Calculated properties

According to r2SCAN meta-GGA, monoclinic Na2YBiO4 [P2/m, monoclinic] (under an applied pressure of 2.5 GPa) has a volume of 14 Å³/atom. According to Stillinger-Weber (force field), monoclinic ordered CdS0.75Te0.25 [Cm, monoclinic] (-1% axial strain in the [100] direction) has a volume of 27 Å³/atom. At the rSCAN level, KBrCl2 [P63/mmc] shows a volume of 40 Å³/atom. According to PET-MAD-S 1.6 (machine-learned potential), Hf2TaN2 [R-3m] has a volume of 13 Å³/atom. According to r2SCAN meta-GGA, wurtzite BeTe [P63mc, hexagonal] (+0.75% biaxial strain parallel to (11-20)) has a volume of 23 Å³/atom. At the PET-OMat-S (machine-learned potential) level, Li4NCl [R-3m] (-0.5% biaxial strain in the (0001) plane) shows a volume of 13 Å³/atom. According to r2SCAN meta-GGA, tetragonal AuCl [I41/amd, tetragonal] (+3% biaxial strain parallel to (001)) has a volume of 27 Å³/atom. According to PET-OMat-S (machine-learned potential), cubic CoGaGe [F-43m, cubic] has a volume of 15 Å³/atom. At the HSE06 hybrid DFT level, GeO2 [I-4] shows a volume of 18 Å³/atom. Experimentally, GeO2 (P42/mnm) has a volume of 9.22 Å³/atom (diffraction). According to DFT-LDA, rhombohedral Ga4AlN2As3 [R3m, rhombohedral] (+0.5% biaxial strain parallel to (0001)) has a volume of 18 Å³/atom. According to MS2, Ba2SrSeO6 [Fm-3m] has a volume of 15 Å³/atom. According to DFT (PBEsol), tetragonal B7N4P3 [I-4m2, tetragonal] (under an applied pressure of 1.5 GPa) has a volume of 8 Å³/atom. At the HISS level, monoclinic MgCdZnSe3 [Cm, monoclinic] shows a volume of 26 Å³/atom. According to r2SCAN meta-GGA, NiSnF6 [R-3] (-3% uniaxial strain along [0001]) has a volume of 13 Å³/atom. In experiments on unstrained NiSnF6 (R-3), the volume is 13.18 Å³/atom (diffraction). According to DFT (PBEsol), K2NiF4-type Rb2MgF4 [I4/mmm, tetragonal] (+3% axial strain in the [100] direction) has a volume of 16 Å³/atom. According to r2SCAN meta-GGA, rhombohedral ordered Mg0.5Zn0.5Se [R3m, rhombohedral] (-3% biaxial strain parallel to (0001)) has a volume of 23 Å³/atom. At the DFT (PBEsol) level, 4H-SiC shows a volume of 10 Å³/atom. In the lab, SiC (R3m) shows a volume of 10.36 Å³/atom (diffraction). At the PET-OMAD-S (machine-learned potential) level, cubic antiperovskite Mg3NSb shows a volume of 16 Å³/atom. According to r2SCAN meta-GGA, Rb2Sc2F4Br3Cl [I4mm] (-1.5% biaxial strain in the (001) plane) has a volume of 24 Å³/atom. According to DFT (PBEsol), Y4In3GaSe2 [Pm] (+1.6% uniaxial strain along [010]) has a volume of 24 Å³/atom. According to DFT (PBEsol), tetragonal Ti3Cu2 [I4/mmm, tetragonal] has a volume of 14 Å³/atom. According to HSEsol, triclinic AuBiW2O8 [P-1, triclinic] has a volume of 14 Å³/atom. According to r2SCAN meta-GGA, monoclinic TaMoPd10 [C2/m, monoclinic] has a volume of 15 Å³/atom. According to PBEsol+D3(BJ), Li4HgP2 [R-3m] has a volume of 18 Å³/atom.